First-principles data

YOI in R-3m, +2.4% biaxial strain in the (0001) plane, other dimensions held
functional: LDA
mh* (harmonic average over directions): 0.802 m₀

SnB2O3F2 in P31m, #157
functional: TASK
average electron effective mass: 1.31 m₀

Ni4Au2Ag3 in C2/m, #12
functional: PET-OMat-S (machine-learned potential)
arithmetic mean of the Voigt and Reuss shear moduli: 38.44 GPa
aggregate Young's modulus Y (VRH): 105.5 GPa
Poisson's ratio (Voigt–Reuss–Hill average): 0.373
longitudinal wave velocity of the polycrystalline aggregate: 3.969 km s⁻¹
vt (polycrystal): 1.786 km s⁻¹
Debye temperature ΘD from the average sound velocity: 245.5 K

rock-salt yttrium monoselenide, ε_[001] = +0.8%, uniaxial
functional: M06-SX
volume: 23.9 Å³/atom
expt.: unstrained YSe (Fm-3m): volume = 23.76 Å³/atom (diffraction)